Simulation summary

1. AuLaO2 (space group #166), same cell size and shape as AgLaO2: HSE calculated band gap E_g 4.00 eV
2. Na8SSe3 (space group #221): HSE calculated band gap E_g 3.13 eV
3. GaO (gallium monoxide) (space group #139): HSE calculated band gap E_g 2.83 eV
4. TaCu3Zn2 (space group P4/mmm): HISS calculated band gap E_g 0.00 eV
5. CdMgO4Zn2 (space group #119), biaxial ε_∥ = +1%, (001) plane: M06-2X calculated band gap E_g 5.69 eV
6. ZnGa2O4 (zinc gallate) (space group #74): r²SCAN calculated band gap E_g 2.08 eV
7. NaPdO6Br (space group P312): HSE calculated band gap E_g 3.20 eV
8. AcCuTeO6 (space group P312), +1.2% shear strain between [11-20] and [0001]: HSE calculated band gap E_g 2.60 eV
9. NbN (space group Fm-3m): HSE calculated band gap E_g 0.00 eV [experiment: band gap 0 eV (a metal, no gap)]
10. Nb4ZnAlC2 (space group P-6m2): HSEsol calculated band gap E_g 0.00 eV
11. Na2S4SbY (space group #10): DD-r2SCANH calculated band gap E_g 2.45 eV
12. MoAu2Cu (space group P4mm): HSE calculated band gap E_g 0.00 eV
13. Al2PtRh (space group #65): N12 calculated band gap E_g 0.00 eV
14. Cd5Mg2STe6 (space group #160), biaxial ε_∥ = -1.2%, (0001) plane: B3LYP+SOC calculated band gap E_g 1.10 eV
15. BeSe2Zn (space group #115), uniaxial strain ∥ [001]: +2%, transverse dimensions constant: B1WC calculated band gap E_g 3.22 eV
16. Pb4S4SeSn (space group #160): HSE calculated band gap E_g 0.58 eV